crystal	symmetry	case	method	calculated Eg (direct) [eV]	measured
LaTaO4 (lanthanum orthotantalate)	P-4m2, no. 115	lattice fixed to that of YTaO4	HSE	3.428	-
In3Ga5Te3Se5	P3m1	-	HSEsol	0.517	-
FeTeSe	Pmn21, no. 31	-	GW (G0W0@PBE)	0.787	-
MgB2ZrO6	R-3	-	GW (G0W0@PBE)	6.840	-
Si2GeO6	C222, no. 21	+0.8% uniaxial deformation along [100]	HSE06@PBE	6.462	-
ordered Ga0.5Al1.5O3	R3, no. 146	under +4.5% shear between [1-100] and [11-20]	PBE+D3	4.504	Ga0.5Al1.5O3 (alloy, R-3c): band gap = 7.88 eV (film, XPS energy-loss onset)
Ba2ZrTiO6	P4/mmm, no. 123	+1.6% [001] uniaxial strain, lateral dimensions fixed	GGA-PBE	2.246	-
MgGeN2	P3m1	+3% uniaxial strain along [0001], other dimensions held	GW (G0W0@PBE)	1.185	MgGeN2 (Pna21): band gap = 4.28 eV (film, optical transmittance)